Simulation summary

Nd2NiO4 (space group Fmmm, #69), at 5 GPa
functional: CHGNet 0.3.0 (machine-learned potential)
V/N: 13 Å^3/atom
experimental value: Nd2NiO4 (Cmce) at ambient pressure: volume = 13.04 Å³/atom (diffraction)

Mn2PtNi5 (space group Cmmm)
functional: MACE-MPA-0 (machine-learned potential)
formation energy: -0.2 eV atom⁻¹

La2FeAlO6 (space group P4/mmm)
functional: TPSS
remark: doubtful
net spin moment: 0.2 μ_B/atom

ordered Ta1.5Nb1.5VN4 (space group P3m1, #156), -1.6% biaxial strain in the (0001) plane
functional: MACE-MPA-0 (machine-learned potential)
strain energy: 11.51 meV per atom
average in-plane stress (tensile positive): -11.30 GPa

TiHfMoSi6 (space group P2, #3)
functional: PBEsol
formation energy: -0.6 eV atom⁻¹

ordered BaZr0.5Ti0.5Se3 (space group Pmm2, #25), at 1.5 GPa
functional: PBE
a-axis length: 5.140 angstrom
cell length b: 10.17 angstrom
c-axis length: 5.210 angstrom
density ρ: 5.413 g/cc
nearest-neighbor distance averaged over all atoms: 2.712 angstrom
shortest Zr nearest-neighbour distance: 2.538 angstrom

MnZnTiO4 (space group Imma, #74), +1.5% uniaxial strain along [001]
functional: LDA
DOS near EF (about ±0.4 eV): 0.308 states/eV per atom
spin polarisation near the Fermi level: 42.93 %
largest local magnetic moment (spin contribution): 4.460 μ_B

Ge2Sc2Te5 (space group Cm, #8)
functional: PBE
density ρ: 5.460 g/cc
nearest-neighbor distance averaged over all atoms: 2.845 angstrom
a-axis length: 13.31 angstrom
cell length b: 5.943 angstrom
c-axis length: 9.422 angstrom
β angle of the conventional unit cell: 134.6 °

C36 NbCo2, +2.4% uniaxial strain along [1-100]
functional: r2SCAN
average transverse strain: -0.646 %

LiAg2SbI6 (space group P4/m, #83)
functional: PBE
remark: without LO-TO splitting
top zone-centre optical mode: 270 1/cm

Sb2SSeTe (space group R3m, #160), -0.75% biaxial strain in the (0001) plane
functional: PBE0@PBE
computed band gap: 1.2 eV

CoZnO2 (space group Cm, #8)
functional: MACE-MPA-0 (machine-learned potential)
arithmetic mean of the Voigt and Reuss shear moduli: 36.77 GPa
aggregate Young's modulus Y (VRH): 100.5 GPa
frequency of the highest optical mode at Γ in the computed cell: 460.6 1/cm
ν (Hill average): 0.367
polycrystalline P-wave velocity: 5.775 km s⁻¹
S-wave velocity of the polycrystalline material: 2.648 km s⁻¹

Ga8PAs7 (space group Cm)
functional: HSE06@PBE
computed band gap: 1.0 eV

Ge (space group Ia-3)
functional: PET-MAD-S 1.6 (machine-learned potential)
arithmetic mean of the Voigt and Reuss shear moduli: 41.46 GPa
aggregate Young's modulus Y (VRH): 101.2 GPa
total energy per atom referenced to the hexagonal diamond (lonsdaleite) phase: 149.2 meV per atom
ν (Hill average): 0.220
HV (empirical estimate): 6.260 GPa
polycrystalline P-wave velocity: 4.505 km s⁻¹
experimental value: Ge (Fd-3m): shear modulus = 54.8 GPa, Young's modulus = 129 GPa, microindentation hardness = 800 kgf/mm² (single crystal), longitudinal speed of sound = 5.41 km/s; Ge (diamond cubic, Fd-3m): Poisson's ratio = 0.278 (125 to 375 K)

ordered NbAs0.25P0.75 (space group Cm, #8), +3% biaxial strain in the (001) plane
functional: LDA
a-axis length: 12.14 angstrom
cell length b: 3.417 angstrom
c-axis length: 6.543 angstrom
density ρ: 6.896 g/cc
nearest-neighbor distance averaged over all atoms: 2.540 angstrom
shortest P nearest-neighbour distance: 2.528 angstrom

YLaSi2O7 (space group C2, #5)
functional: r2SCAN
computed Eg^dir: 5.357 eV

ordered Ge1.5Si1.5N4 (space group Imm2, #44), +1.5% biaxial strain in the (001) plane
functional: LDA
maximum first-shell Ge–neighbour separation r_max: 1.986 angstrom
out-of-plane strain normal to (001): -1.156 %

Li3Cl2Br (space group P-6m2)
functional: MS2
orientationally averaged effective hole mass (harmonic average): 0.858 mₑ

NaLaTi2O6 (space group I-42m, #121)
functional: mBJ
remark: doubtful
electron effective mass m*: 0.97 mₑ

Mg6SeSTe4 (space group P3, #143)
functional: r2SCAN
orientationally averaged effective hole mass (harmonic average): 0.540 mₑ

RbInS2 (space group I-42d, #122)
functional: PET-OMAD-S (machine-learned potential)
remark: without LO-TO splitting
top zone-centre optical mode: 338 1/cm

ordered In0.5Al0.5N (space group P3m1, #156), +3% uniaxial strain along [0001], other dimensions held
functional: PBEsol
strain energy: 10.62 meV per atom
stress along the uniaxial loading direction (positive for tension): 9.059 GPa

TaWCo6 (space group P4/mmm, #123)
functional: PBE
formation energy: -0.2 eV atom⁻¹

Nb2CS (space group Pmc21, #26), at 4.5 GPa
functional: r2SCAN
density ρ: 6.503 g/cc
nearest-neighbor distance averaged over all atoms: 2.138 angstrom
mean distance between the sulfur site and the 4 closest atoms: 2.497 angstrom